Simulation summary

SnPtRh2 [P4/mmm], neutral Rh on the Sn site, 32 atoms per supercell by DFT-HSE06 → N(E) within ~0.4 eV of E_F 0.576 states/eV per atom
AlSc2Y [P4mm] by r²SCAN+rVV10 → N(E) within ~0.4 eV of E_F 1.110 states/eV per atom
alpha-GaAgO2 [R-3m], Al substitutional on Ag, 1 in every 7 substituted by DFT-HSE06 (remark: doubtful: it includes the strain energy of another functional's geometry) → substitution energy -0.7 eV
CaPt2Ga2 [I4/mmm], (100) surface, 4.1 Å film by MS-B86bl (remark: doubtful) → N(E) within ~0.2 eV of E_F 0.589 states/eV per atom
SnSe [P21/m], sheet, 2 layers by DFT-PBEsol (remark: doubtful: the cells may differ in a second way, such as a distortion that only some of them made, so their differences needn't come from the stated change) → electron effective mass 0.17 mₑ
ordered GeSe0.5Te0.5 [R3m] by rev-vdW-DF2 (remark: doubtful: the gap is so narrow that the bands may be inverted) → electron effective mass 0.22 mₑ
VAlO4 [C2/m], (001) face, 12.1 Å thick by DFT-PBEsol → ionisation energy 7.1 eV
MoTe2 [P6_3mc], two-dimensional crystal, 1 ML by DFT-HSE06 → electron affinity 3.7 eV [experiment: MoTe2 (P63/mmc): electron affinity = 4.14 eV (film, 5.6 nm, UPS valence edge combined with the Tauc gap)]
α-V2O5, Sc substitutional on vanadium, 1 in every 8 substituted by DSH → calculated widest band gap in the vicinity of the Fermi level 4.136 eV, calculated electronic gap between occupied and empty levels 4.136 eV, total magnetic moment per cell 2 μ_B, highest spin moment of any atom 1.472 μ_B [experiment: undoped V2O5 (Pmmn): band gap = 2.4 eV]
Ni2Re5MnY4Si8 [I-42m] by DFT-PBEsol → N(E) within ~0.4 eV of E_F 0.643 states/eV per atom, spin polarisation of the electronic states near the Fermi level -3.26 %, highest spin moment of any atom 2.279 μ_B, formation energy referenced to the P-4m2 phases of Y2Mn3NiSi4 and Y2Re3NiSi4 3.997 meV per atom
α-PbO2-type SnO2 [Pbcn], W substitutional on Sn, 1 in every 8 substituted by r²SCAN+D3(BJ) → total magnetic moment per cell 1.968 μ_B
Ba2GeSe4 [P2_1/m], S substitutional on Se (site 2 of 3), 1 in every 16 substituted by DFT-r2SCAN → a-axis length 7.099 Å, cell length b 7.136 Å, length of lattice vector c 9.168 Å, mean dopant–nearest-neighbour distance 2.216 Å, change in cell volume per atom -0.476 %